formula	space group	system	method	average volume per atom [A^3/atom]	expt.
PdTeSe	P3m1	-	r²SCAN+rVV10	22.0	-
LiMg₆InTe₈	Imm2	-	r²SCAN+rVV10	33.2	-
Ga₂Al₇As₉	P3m1	-	r²SCAN+rVV10	22.7	-
Co₇Al₃	C2/m	-	r2SCAN meta-GGA	11.4	-
BaZn₂N₂	Pnma	-	r2SCAN meta-GGA	14.3	-
MoHg₇As₇P₆	R3	-	r²SCAN+rVV10	23.9	-
BaLuHO2	Imma	-	r2SCAN meta-GGA	15.5	-
Fe2GeSi	P4/mmm	-	r2SCAN meta-GGA	10.9	-
CaLaSiPS6	R3	-	r2SCAN meta-GGA	26.0	-
Ba4Al6O12Te	I-43m	-	r²SCAN+rVV10	19.1	-
CsAu	Fm-3m	-	r²SCAN+rVV10	45.4	CsAu (Pm-3m): volume 38.71 Å³/atom (diffraction)
Mn₃Si	I4̄	-	r2SCAN meta-GGA	13.8	Mn3Si (Fm-3m): volume 11.71 Å³/atom (diffraction)
RbAg₇Bi₈F₃₂	P4/mmm	-	r²SCAN0	15.3	-
KSrPtIrO₆	P2₁/m	-	r2SCAN meta-GGA	15.0	-
Nd2MgPd2	P4/mbm	-	r2SCAN meta-GGA	23.9	-
Ba2Mg14Pt8Cu21	P-3m1	-	r2SCAN meta-GGA	16.3	-
Y₂(CN₂)₃	C2/m	-	r2SCAN meta-GGA	12.7	-
Na₂GeSeS₂	Cmc2₁	-	r2SCAN meta-GGA	26.3	-
Hg	Fm3̄m	spin-unpolarized	r²SCAN+rVV10	24.7	Hg (P21/c): volume 45.13 Å³/atom (diffraction)
Au2Mo4S9	P21	-	HSE06+D3	18.0	-
MgRu₃	P3̄m1	-	r2SCAN meta-GGA	14.6	-
Sc₂SbTe	P6₃/mmc	-	r²SCAN+rVV10	25.2	-
ScGe₂	Cmcm	-	DFT (PBEsol)	17.8	-
Ti₁₆Ge₈O₄₇Te	P1	-	HSE06 hybrid DFT	19.9	-
RbBa₂AgHg₂Se₂S₂F₂	Cm	-	r²SCAN+rVV10	25.0	-
Co₂Ir₅Zn	P6̄m2	-	r2SCAN meta-GGA	13.5	-
Ce₄N₃	Pm3̄m	-	r2SCAN meta-GGA	18.5	-
Fe₄(SeO₃)₃(SeO₄)₃	P1̄	-	r²SCAN+U	16.5	-
ScCu₃As₂	P3̄m1	-	r2SCAN meta-GGA	15.2	-
Hg4Zn3BeSe8	C2	-	r²SCAN+rVV10	24.6	-
Tl₄Al₂SiTe₂S₅	P1̄	-	r²SCAN+rVV10	28.2	-
Au₂Hf₃Zr₄N₆	R3̄m	-	r2SCAN meta-GGA	13.5	-